DFT results

According to LDA, 1T-PtS₂ (+1% biaxial strain in the (10-10) plane) has a volume of 16.8 Å³/atom. Measurements on unstrained PtS2 (P-3m1) find a volume of 18.26 Å³/atom (diffraction). At the PET-OMAD-S (machine-learned potential) level, tetragonal GaTi₃ (I4/mmm, No. 139) shows a volume of 15.7 Å³/atom. In experiments on GaTi3 (P63/mmc), the volume is 16.54 Å³/atom (diffraction). According to PBEsol, NbFeSb (P63mc) has a volume of 16.6 Å³/atom. According to r²SCAN, trigonal In₃AsSb₂ (P3̄m1, No. 164) (P3m1 order with 33% unlike pairs) (remark: doubtful: a label or description may not fit the structure that was computed) has a volume of 26.5 Å³/atom. According to r²SCAN, triclinic ordered Mg₂Hf₀.₅Ti₀.₅O₄ (P1̄, No. 2) has a volume of 12.1 Å³/atom. At the SevenNet-0 (machine-learned potential) level, orthorhombic Bi₂FeCoO₈ (Cmmm, No. 65) (at 3 GPa) shows a volume of 12.3 Å³/atom. According to r2SCAN+D3(BJ), monoclinic NbNO₂F₆ (C2/m, No. 12) (at 1 GPa) (remark: doubtful) has a volume of 12.6 Å³/atom. According to rev-vdW-DF2, trigonal TiZrHfSe₆ (P312, No. 149) has a volume of 23.9 Å³/atom. According to PBEsol, Co3PdPtNi3 (Fmmm) has a volume of 11.6 Å³/atom. According to HSE06, orthorhombic SbNO (I2₁2₁2₁, No. 24) (-4.5% uniaxial strain along [001]) has a volume of 20.3 Å³/atom. According to r2SCAN+D4, triclinic C₈H₇BrO₂ (P1̄, No. 2) (at 8 GPa) has a volume of 8.0 Å³/atom. In the lab, C8H7BrO2 (P-1) at ambient pressure shows a volume of 10.70 Å³/atom (173 K, diffraction). According to HSE06, Ni3Fe (Pmmm) has a volume of 11.3 Å³/atom. Measurements on Ni3Fe (Pm-3m) find a volume of 11.14 Å³/atom (diffraction). According to r²SCAN, tetragonal Cr₂ScGe₂ (I4/mmm, No. 139) has a volume of 16.8 Å³/atom. According to PBEsol, tetragonal Ga₆Ni₂Co₃Rh (I4/mmm, No. 139) (+3% biaxial strain in the (110) plane) has a volume of 12.2 Å³/atom. At the PET-MAD-S 1.6 (machine-learned potential) level, trigonal ordered Hf₁.₅Ti₀.₅BiAs (P3̄m1, No. 164) (P-3m1 order with 50% unlike pairs) shows a volume of 21.7 Å³/atom. At the PBEsol level, CsSrCaO6I (R3) shows a volume of 16.9 Å³/atom.